Compound  Space group  System  Method  Volume [Å³/atom]  experimental value
NbZn2Mg  P4/mmm, no. 123  -  DFT-r2SCAN  16.0  -
RhPt  I41/amd  -  vdW-DF  15.5  -
SnPtS4  P-3m1  -  r2SCAN+D3(BJ)  20.8  -
CuGaSeTe  I212121, no. 24  -  DFT-r2SCAN  24.5  -
Ti3Ge  Pm-3m  -  DFT-r2SCAN  16.0  -
AgAlTe2  P-4m2, no. 115  -  SG4  29.8  AgAlTe2 (I-42d): volume = 29.31 Å³/atom (diffraction)
In5As4Sb  R3m, no. 160  at a pressure of 2 GPa  DFT-PBEsol  28.4  -
SrHgAsI  R-3m, no. 166  -  HSE06+D3(BJ)  30.8  -
trigonal BaSi2  P-3m1, no. 164  uniaxially strained by +2.4% along [0001]  DFT-PBEsol  25.0  unstrained BaSi2 (P-3m1): volume = 25.20 Å³/atom (diffraction)
SrMg2AsP  P-3m1, no. 164  2/2 superlattice  PBEsol+D3  23.4  -
Pb2SiGe3  Cm, no. 8  at a pressure of 6 GPa  DFT-HSE06  25.2  -
NbMo2C  Cmcm, no. 63  -  PET-MAD-S 1.6 (machine-learned potential)  13.5  -
In2Ga2AlAs5  R3m, no. 160  -  DFT (LDA)  24.4  -
CuZn2GaTe4  I-42m, no. 121  -  AM05  27.6  -
BaCa2Al  P4/mmm  -  DFT-r2SCAN  38.4  -
Cd3ZnS3Te  Pm  +0.5% biaxial strain in the (010) plane  Stillinger-Weber (force field)  25.9  -
Cs2SrF4  I4/mmm, no. 139  -  PET-MAD-S 1.6 (machine-learned potential)  24.0  -
2H-CuAlO2  -  -  DFT (LDA)  9.6  volume = 9.99 Å³/atom (diffraction)
TiAl3-type Pd3In  I4/mmm  -  vdW-DF  17.5  -
AlGe2Sb  I-42d  -0.8% biaxial strain in the (001) plane  DFT-PBEsol  26.0  -
AlSbAs2  Cm  -  PET-OMAD-S (machine-learned potential)  22.1  -
LuAg2GaS4  I-4  -  DFT-r2SCAN  23.6  -
MgLa2Al  P4/mmm, no. 123  -  DFT (LDA)  27.2  -
Mg2LaSc3Zr2O2  Fmmm, no. 69  -  DFT-r2SCAN  19.2  -